Cs2CoF6 (Fm-3m) was studied in r2SCAN+U, where its atomic volume equals 19.6 Å³ per atom. Experimentally, Cs2CoF6 (Fm-3m) has a volume of 19.68 Å³/atom (diffraction).
Within r2SCAN, LiCu2Te2 (Pmma) is found to have an atomic volume of 21.6 Å³ per atom.
Within r2SCAN+U, FeMo2O4 (I4_1/amd) is found to have a K_0 of 147 GPa.
Within r2SCAN, HfMn2Pt3Sb3 (Imm2) is found to have a density of 11.01 g/cm3, a formation energy ΔE_cp relative to the most competing phases of -14 meV per atom, an E_coh per atom of 4.92 eV per atom and a density of states at the Fermi energy of 0.18 per eV per atom.
Y2Sc2SnSiO (P4/nmm) was studied in r2SCAN, where its modulus of elasticity in shear equals 52 GPa and its E-modulus equals 131 GPa.
Within r2SCAN, a Sr2YAlO5(001) slab (Imma) is found to have a surface energy γ of 1.08 J/m2.
rock-salt TlCl (Fm-3m) was studied in HSE06, where its calculated smallest direct gap equals 3.03 eV and its calculated band gap in the presence of spin-orbit coupling equals 2.81 eV. Experiment gives TlCl (Pm-3m) a smallest direct gap of 3.42 eV. Experiment gives TlCl (cubic, Pm-3m) a band gap of 3.2 eV.
CdAl2SiP4 (Cmc2_1) was studied in r2SCAN, where its magnetic moment per atom equals 0.00 μB/atom.
Within r2SCAN+rVV10, a PbHgS2(10-11) slab (R-3m) (remark: perhaps lowered by a distortion) is found to have a surface energy γ of 0.40 J/m2.
Within r2SCAN, Cu4Au2Te (P4/nmm) is found to have an atomic volume of 15.6 Å³ per atom.
Within r2SCAN, ordered GaSb0.125As0.875 (P-42m) is found to have a heat of formation of -0.41 eV per atom.
TaRu2 (Immm) was studied in r2SCAN, where its magnetic moment per atom equals 0.00 μB/atom.